Computed values

Within r²SCAN+rVV10, the (100) surface of W2Ga5 in P4/mbm (4.5 Å film) (remark: doubtful: it includes the strain energy of another functional's geometry) is found to have a specific surface energy of 1.68 J m-2. Th2S3-type O3Ti2 in Pnma, orthorhombic was studied in GGA-PBEsol, where its mean atomic volume equals 8.9 Å3/atom. Experiment gives O3Ti2 (R-3c) a volume of 10.53 Å³/atom (diffraction). The (0 0 1) facet of clausthalite (PbSe) (18.5 Å film) was studied in PET-OMat-S (machine-learned potential), where its specific surface energy equals 0.15 J m-2. Within r²SCAN+D4, a sheet of In3TeSeS in Cm (2 layers) is found to have an electron affinity χ of 4.32 eV. A neutral Y-on-Sc antisite (site 1 of 2) in InN4Sc2Y in R3m, rhombohedral (32-atom cell) was studied in DFT-LDA, where its calculated largest energy gap near the Fermi level equals 0.602 eV and its calculated HOMO-LUMO gap equals 0.602 eV. Within r²SCAN+rVV10, the Co3Si (0001) surface in P6_3/mmc, hexagonal (3.9 Å film) is found to have a specific surface energy of 2.70 J m-2. Within LAK, a neutral Se-on-S antisite (site 1 of 2) in Cd5S2SeTe2 in Cm, monoclinic (30-atom cell, from the pure elements) (remark: doubtful: it includes the strain energy of another functional's geometry) is found to have a formation energy E_f of 0.23 eV. the NaCl-type HRb (1 1 0) surface (12.6 Å film) was studied in PBE+D4, where its IP equals 3.11 eV. Within r²SCAN, F3KRb2 in C2/c, monoclinic (remark: doubtful) is found to have a hole effective mass m_h* harmonically averaged over directions of 4.692 m_0. Within PBE0@PBE, a sheet of InGaSe2 in Cm (1 layer) (remark: doubtful) is found to have an IP of 6.68 eV. the Li2N2Sn (10-11) surface in P-3m1, trigonal (10.0 Å film) was studied in GGA-PBEsol, where its calculated E_g (direct) equals 0.790 eV. A Si atom occupying a N lattice site in NNb in I4_1md, tetragonal (1 in 18) was studied in GGA-PBE, where its lattice constant a equals 2.936 angstrom, its unit-cell edge length c equals 10.45 angstrom, its average distance from the dopant site to its 6 nearest neighbors equals 2.384 angstrom and its change in cell volume per atom equals 2.983 %. Within HSE, a Fe atom occupying a Zn lattice site in wurtzite SeZn (under +2% of biaxial strain in the (0001) plane, 12.5% Fe) is found to have a calculated HOMO-LUMO gap of 2.097 eV, a net spin magnetic moment per cell of 4 μB and a largest local spin magnetic moment μ_spin of 3.566 μB. AlAs3Ga3Sb in Cm, monoclinic was studied in rSCAN, where its calculated band-gap energy equals 0.81 eV. Within PBE+D3(BJ), PtS2 in P-3m1, trigonal is found to have a mean atomic volume of 17.3 Å3/atom. Experiment gives it a volume of 18.26 Å³/atom (diffraction). the O3Sc2 (0001) surface in R-3c, rhombohedral (9.4 Å film) was studied in GGA-PBEsol, where its IP equals 8.09 eV. the Al2As5Ga2In (0 1 0) surface in Cm, monoclinic (6.2 Å film) was studied in GGA-PBE, where its specific surface energy equals 0.63 J m-2. A neutral Si vacancy in ordered Ge0.5Si0.5O2 in Pc, monoclinic (24-atom cell) was studied in HSE06@PBE, where its calculated HOMO-LUMO gap equals 2.606 eV, its net spin magnetic moment per cell equals 4 μB and its largest local spin magnetic moment μ_spin equals 0.591 μB. ordered Al0.5Ga0.5Cl3 in C2, monoclinic was studied in DFT-LDA, where its hole effective mass m_h* harmonically averaged over directions equals 1.418 m_0 and its E_mix (ref. AlCl3 and GaCl3, both C2/m) equals 0.491 meV/atom. Within r²SCAN, a (010) surface slab of NaO2 (about 8 Å thick, with N for the outermost O) is found to have a work function of 4.16 eV. ScInAl2N4 in Pm was studied in GGA-PBE (remark: doubtful), where its hole effective mass m_h* harmonically averaged over directions equals 0.726 m_0. A (10-10) surface slab of Fe2Ni (about 10 Å thick ({211} on the underlying cubic axes), with Al for the outermost Fe) was studied in DFT-LDA, where its density of states N(E) averaged over approximately E_F ± 0.2 eV equals 1.045 states/eV per atom, its spin polarisation near the Fermi level equals -34.55 % and its largest local spin magnetic moment μ_spin equals 2.151 μB. Within PBE+D3(BJ), an atomically thin sheet of Hf3S4Se4Zr in Pm, monoclinic (2 layers) is found to have a cleavage energy E_cl of 0.43 J m-2. In5As4Sb in R3m was studied in GGA-PBEsol, where its enthalpy of formation equals -0.16 eV/atom. Within r²SCAN, BiLaO6Ti2 in R32, rhombohedral is found to have a density of states N(E) averaged over approximately E_F ± 0.4 eV of 0.461 states/eV per atom. Within PBE+D3(BJ), a sheet of As2Te3 in C2/m (4 layers) (remark: doubtful) is found to have a hole effective mass m_h* harmonically averaged over directions of 0.697 m_0. the Al2O3 (11-20) surface in R-3, rhombohedral (4.8 Å film) was studied in SevenNet-l3i5 (machine-learned potential), where its specific surface energy equals 1.33 J m-2. As measured, Al2O3 (phase not stated) has a mean surface energy of 0.9 J/m². A neutral Mo vacancy (site 1 of 2) in Mo3NbS8 in P-6m2, hexagonal (36-atom cell) was studied in DFT-LDA (remark: doubtful), where its density of states N(E) averaged over approximately E_F ± 0.4 eV equals 0.414 states/eV per atom. A neutral W-on-Ta antisite in TaNbWC3 in I4mm (30-atom cell) was studied in GGA-PBEsol, where its density of states N(E) averaged over approximately E_F ± 0.4 eV equals 0.380 states/eV per atom. the PdPtSi2 (0 0 1) surface in P2_1/m, monoclinic (18.2 Å film) was studied in r²SCAN, where its work function equals 4.78 eV. the Ba2F3H (11-20) surface in R3m, rhombohedral (6.6 Å film) was studied in PBE+D3(BJ) (remark: doubtful: it includes the strain energy of another functional's geometry), where its specific surface energy equals 0.62 J m-2. Within HSE, a (001) film of MgO (about 8 Å thick) is found to have a calculated E_g (direct) of 4.960 eV.